First-principles data

Q: What does r2SCAN give for HKRb2Te (P4/mmm)?
A: The E_form is -0.85 eV/atom.

Task: estimate the rSCAN result for Ag2AuHf (I4/mmm).
Answer: E_form -0.12 eV/atom

Task: estimate the PET-OMAD-S (machine-learned potential) result for SrAl2SnSi (I4mm) (remark: doubtful: it relaxed to a cell whose proportions differ from the given one's by over 8%).
Answer: K0 43 GPa

Q: What does LDA give for BeNaP (P6_3/mmc)?
A: The E_form is -0.48 eV/atom.

Q: What does HISS+SOC give for AlGa4Sb6Sc (P3m1)?
A: The computed minimum direct energy gap is 1.012 eV.

Q: What does r2SCAN give for CuPRu (F-43m) (constrained to the RuPdP lattice)?
A: The near-Fermi-level density of states (DOS, window half-width ≈ 0.2 eV) is 0.521 states/eV per atom, the average band velocity magnitude at EF is 6.028 10⁵ m/s, the ħω_p (directional average) is 6.376 eV and the product of resistivity and electron mean free path, averaged over directions is 8.374 10⁻¹⁶ Ω m².

Task: estimate the rMS-RPBEl result for Ni4Cu3 (R3).
Answer: net magnetic moment μ 0.26 Bohr magnetons per atom

Task: estimate the PBEsol result for F3KLi2 (Immm) ((010) plane strained biaxially by -0.8%).
Answer: V/N 11.4 Å^3/atom

Q: What does HSEsol give for GePtO4 (I41md)?
A: The computed band gap is 2.90 eV.

Task: estimate the SevenNet-0 (machine-learned potential) result for Cd2O6SbY (R3).
Answer: E_form -1.90 eV/atom

Task: estimate the PBEsol result for AgAuCaMgZn (C222_1).
Answer: V/N 20.7 Å^3/atom

Task: estimate the PBEsol result for N6Si3Y2 (C2/m).
Answer: CBM effective mass 0.78 m0

Q: What does HISS give for ordered GeS0.4Se0.6 (R-3m)?
A: The computed band gap is 0.32 eV.

Task: estimate the r2SCAN result for Ca2Rh3Co (R-3m).
Answer: near-Fermi-level density of states (DOS, window half-width ≈ 0.2 eV) 0.827 states/eV per atom, spin polarization P close to the Fermi level -31.42 % and highest spin moment of any atom 1.840 μB

Task: estimate the r²SCAN+SOC result for Ag3Bi6Ni2Pt (R-3) ((0001) plane strained biaxially by -0.5%).
Answer: near-Fermi-level density of states (DOS, window half-width ≈ 0.4 eV) 0.375 states/eV per atom, energy relative to the unstrained structure 0.350 meV per atom and average in-plane stress (tensile positive) -0.518 GPa

Q: What does PET-OMAD-S (machine-learned potential) give for ordered Mg0.25Zn0.75Se0.75Te0.25 (P3m1)?
A: The minimum optical phonon frequency ω_min at the Γ point (imaginary modes negative) is 36.80 cm⁻¹.

Q: What does HSE06 give for NbIr (Cmmm)?
A: The minimum optical phonon frequency ω_min at the Γ point (imaginary modes negative) is 98.50 cm⁻¹.

Task: estimate the r2SCAN result for Zr2NbCo2 (Immm).
Answer: cell parameter a 3.805 angstrom, b-axis length 5.342 angstrom, lattice parameter c 8.283 angstrom, mass density 7.756 g/cm3, average nearest-neighbour interatomic distance 2.555 angstrom and shortest Co nearest-neighbour distance 2.386 angstrom

Task: estimate the SOGGA result for BaPbNb2O6 (Fm-3m) (at 7.5 GPa).
Answer: minimum optical phonon frequency ω_min at the Γ point (imaginary modes negative) 51.07 cm⁻¹

Q: What does PET-OMAD-S (machine-learned potential) give for La2Al2TeSe3 (Pm)?
A: The K0 is 54 GPa.

Q: What does r2SCAN give for barium metatantalate (BaTa2O6) (C2/m)?
A: The V/N is 15.7 Å^3/atom.

Q: What does r2SCAN give for C2SiTi (P3m1) (at 12 GPa)?
A: The volumetric change is -5.825 %.

Task: estimate the PET-OMat-S (machine-learned potential) result for CaCsP (P4/nmm).
Answer: GH 11.44 GPa, VRH Young's modulus 29.07 GPa, C11 45.23 GPa, C12 10.09 GPa, C13 12.93 GPa and C33 29.89 GPa

Task: estimate the PBEsol result for germanium disulfide (GeS2) (I-42d) (remark: without LO-TO splitting).
Answer: highest phonon wavenumber at q = 0 (without LO–TO splitting) 403 cm⁻¹

Q: What does HSE06 give for D022 NbPd3 (I4/mmm)?
A: The V/N is 15.1 Å^3/atom.
Experimentally, NbPd3 (I4/mmm) has a volume of 15.01 Å³/atom (diffraction).

Task: estimate the r2SCAN result for Ga2NP (R3m) ((0001) plane strained biaxially by -3%).
Answer: minimum optical phonon frequency ω_min at the Γ point (imaginary modes negative) 69.31 cm⁻¹

Task: estimate the r²SCAN+SOC result for ordered Zr1.5Ti0.5BiP (P3m1).
Answer: E_form -1.04 eV/atom

Q: What does PBEsol give for CuInMg2Se4 (Cm)?
A: The GH is 16.64 GPa, the VRH Young's modulus is 45.16 GPa, the Voigt-Reuss-Hill Poisson ratio ν_VRH is 0.357, the polycrystalline longitudinal elastic wave velocity vl is 4.082 km s⁻¹, the transverse acoustic velocity vT in polycrystalline form is 1.925 km s⁻¹ and the θD from the mean sound velocity is 220.3 K.

Task: estimate the PBEsol result for Hf2Mg3Ru (P4/mmm).
Answer: near-Fermi-level density of states (DOS, window half-width ≈ 0.2 eV) 0.883 states/eV per atom, ħω_p (directional average) 4.065 eV, ab-plane unscreened plasma frequency 4.593 eV, c-axis unscreened plasma energy 2.715 eV, product of resistivity and electron mean free path, averaged over directions 11.31 10⁻¹⁶ Ω m² and resistivity–mean free path product in the basal plane 8.999 10⁻¹⁶ Ω m²

Task: estimate the HISS+SOC result for HgNa2S2Se2Si (Fmm2) (remark: doubtful).
Answer: direction-averaged hole mass mh (harmonic mean) 0.929 m0

Task: estimate the LDA result for RhY2 (Fm-3m).
Answer: computed band gap 0.00 eV

Q: What does rev-vdW-DF2 give for CdSiN2 (I-4m2)?
A: The computed band gap is 0.00 eV.